According to r²SCAN, Lu5Pt2Ga in I4/mcm has an energy of formation of -0.91 eV per atom.
Experiment gives ScSb (Fm-3m) a formation enthalpy of -224 kJ/mol, or -1.161 eV/atom (298 K, direct synthesis calorimetry). At the GGA-PBE level, rock-salt ScSb in Fm-3m shows an energy of formation of -0.95 eV per atom.
At the r2SCAN+rVV10 level, LiTh4Sb2Te3 in P-3m1 shows an energy of formation of -1.19 eV per atom.
According to r2SCAN+rVV10, Sr4CuGaSi2 in Amm2 has an energy of formation of -0.41 eV per atom.